PtS2Se2Sn (Pm) was studied in LDA (remark: doubtful: it relaxed to a cell whose proportions differ from the given one's by over 8%), where its formation energy equals -0.47 eV/atom. Within r2SCAN, AlNbO4 (P2_1) is found to have a formation energy of -2.99 eV/atom. W3MoS4Se4 (Pm) was studied in r2SCAN (remark: doubtful: it includes the strain energy of another functional's geometry), where its formation energy equals -0.80 eV/atom. NaIn2 (P6/mmm) was studied in PBE, where its formation energy equals -0.12 eV/atom. Within LDA, zinc-blende CdS (F-43m) (remark: doubtful: it includes the strain energy of another functional's geometry) is found to have a formation energy of -0.68 eV/atom. As measured, it has a formation enthalpy of -148 kJ/mol (give or take 0.022, at 298 K, by oxide melt solution calorimetry). AlGaInO6Sc (R3) was studied in MACE-MPA-0 (machine-learned potential), where its formation energy equals -2.58 eV/atom. Cd4S3Te (Pmm2) was studied in LDA, where its formation energy equals -0.57 eV/atom. Ga2Li3Na3Zn (Cm) was studied in r2SCAN+D3(BJ) (remark: doubtful: it includes the strain energy of another functional's geometry), where its formation energy equals -0.07 eV/atom.